Calculated properties

When Ti2Si3C3Sn2 (R3m, No. 160) is calculated with LAK (remark: doubtful: it includes the strain energy of another functional's geometry), the formation energy is 0.50 eV/atom. We ran HSE06@PBE on Ta2O5 (Cmmm, No. 65) (uniaxial strain ∥ [001]: +4.5%) and found that its theoretical min. direct gap is 4.043 eV. Measurements on unstrained Ta2O5 (Amm2) find a band gap of 4.0 eV (powder, diffuse reflectance). We ran PBEsol on ordered Zr0.5Ti0.5O2 (Cmmm, No. 65) ((001) in-plane biaxial strain of +1%, no out-of-plane cell relaxation) (remark: doubtful) and found that its average electron effective mass is 0.90 m0. When HfZr2TiSe8 (Amm2, No. 38) is calculated with PBEsol, the atomic volume is 25.6 Å3/atom.